Simulation summary

| Formula | Symmetry | System | Functional | Result | measured |
|---|---|---|---|---|---|
| AlRh | I4₁/amd, No. 141 | - | PET-OMAD-S (machine-learned potential) | formation energy -0.74 eV/atom | AlRh (Pm-3m): formation enthalpy -212.7 kJ/mol (powder, direct synthesis calorimetry) |
| Cs2TlCl3 | Immm | -1.5% biaxial strain in the (001) plane | PET-OMAD-S+D3(BJ) (machine-learned potential) | energy relative to the unstrained cell 1.454 meV/atom; mean in-plane stress, positive in tension -0.457 GPa | - |